Task: estimate the rev-vdW-DF2 result for rock-salt NTi (space group Fm-3m).
Answer: volume 9 Å³/atom
As measured, NTi (Fm-3m) has a volume of 9.51 Å³/atom (diffraction).

Task: estimate the rev-vdW-DF2 result for B3Rh7 (space group P6_3mc).
Answer: volume 12 Å³/atom

Q: What does rev-vdW-DF2 give for rock-salt HNi?
A: The volume is 6 Å³/atom.

Q: What does DFT-r2SCAN give for Mo (space group Im-3m)?
A: The volume is 16 Å³/atom.
In the lab, Mo (Im-3m) shows a volume of 15.58 Å³/atom (diffraction).